r2SCAN+U predicts that Mn2FeSbO6 (space group R3) has a largest atomic moment of 4.17 μB, a magnetisation of 0.51 T and a lead of parallel spins over the best other order of -99 meV per magnetic atom. In the lab, Mn2FeSbO6 (ilmenite-type, Fe/Sb disordered, R-3) shows a saturation moment per atom of 0.435 μB (ceramic, 10 K, SQUID magnetometry).

r2SCAN meta-GGA predicts that Mg1 Pb3 (space group Immm) has a volume of 28.7 Å³/atom.

r2SCAN+rVV10 predicts that sodium yttrium sulfide (NaYS2) (space group R-3m) has a magnetic moment of 0.00 μB/atom.

anisotropic Eliashberg theory in r2SCAN gives Cu2 Ni1 Pd1 Sr4 (space group Pm) a superconducting temperature by anisotropic Eliashberg theory in r2SCAN of 0.0 K.

vdW-DF3-opt2 predicts that zirconium monobromide (ZrBr) (space group R-3m) has a density of 5.74 g/cm³, an energy above competing phases of -19 meV/atom and a states at Fermi level of 0.19 per eV per atom.

r2SCAN meta-GGA gives Mo1 Sc2 Tc7 Zr2 (space group Pmmm) a density of 8.95 g/cm³, an energy above competing phases of 106 meV/atom, a cohesive energy of 5.96 eV/atom and a states at Fermi level of 0.77 per eV per atom.

r2SCAN, of the electrons alone, at long wavelengths predicts that Br3 Ca1 I1 Sr1 (space group Pc) has a birefringence of 0.015 and a refractive index of 1.853.

a calculation of effective masses (r2SCAN on HSE06's structure, without spin-orbit coupling) predicts that B1 O3 Tl1 (space group R-3c) has a mean hole mass of 1.48 mₑ, a density-of-states mass of the electrons of 0.37 mₑ, an electron mass in the lightest direction of 0.30 mₑ, an electron mass in the heaviest direction of 0.61 mₑ, an electrons' distance to the next band at their edge of 3.46 eV and a density-of-states mass of the holes of 4.17 mₑ.

r2SCAN+U predicts that Co1 F6 Ge1 (space group R-3) has a density of 4.29 g/cm³ and an energy above competing phases of -97 meV/atom.

r2SCAN+rVV10 predicts that SrMgGe (space group P4/nmm) has a density of 3.95 g/cm³, a cohesive energy of 3.26 eV/atom and a states at Fermi level of 0.023 per eV per atom.

r2SCAN+rVV10 gives Bi1 Cl6 Cu2 Na1 (space group R-3) a volume of 24.2 Å³/atom.

r2SCAN meta-GGA predicts that AgAsF6 (space group R-3) (no spin) has a density of 4.40 g/cm³ and a cohesive energy of 3.46 eV/atom.